Calculated properties

C10H10Cl2HgN6O2 (P-1, No. 2) | PET-OMAD-S+D3(BJ) (machine-learned potential) | mean atomic volume 10 A^3/atom [observed: volume = 11.54 Å³/atom (298 K, diffraction)]
C1 Ga1 Ru3 (Pm-3m, No. 221) | MACE-MPA-0 (machine-learned potential) | mean atomic volume 13 A^3/atom
ordered Sn0.625Ge0.375O (P4mm, No. 99) | rev-vdW-DF2 | mean atomic volume 17 A^3/atom
Ca6 Mg2 N1 (Fm-3m, No. 225) | BEEF-vdW | mean atomic volume 31 A^3/atom